Compound  Space group  System  Functional  Volume [Å³ per atom]  observed
TaRu3  Pmm2  -  DFT-PBEsol  14.4  -
anticotunnite Mg₂Si  -  under 12 GPa pressure  MACE-MPA-0 (machine-learned potential)  16.8  Mg2Si (Fm-3m) at ambient pressure: volume 21.34 Å³/atom (diffraction)
Na2La2SbCl5  I4/mmm  at 1 GPa  optB88-vdW  31.5  -
HgZn₃S₄  #156  biaxial ε_∥ = -1%, (0001) plane  Stillinger-Weber (force field)  20.9  -